Simulation summary

Compound; Symmetry; Method; Atomic volume [Å^3/atom]; measured
Rb2In2(Te4O10)(TeO3)2; P-1; PBE0; 18.1; volume 17.27 Å³/atom (298 K, diffraction)
Cd12Ge17B8O58; #81; DFT (LDA); 10.7; volume 11.02 Å³/atom (293 K, diffraction)
cubic Hf3N4; I-43d; PBE+D3; 10.6; volume 10.75 Å³/atom (diffraction)
TbIG (Tb3Fe5O12); -; DFT (LDA); 11.1; volume 12.02 Å³/atom (diffraction)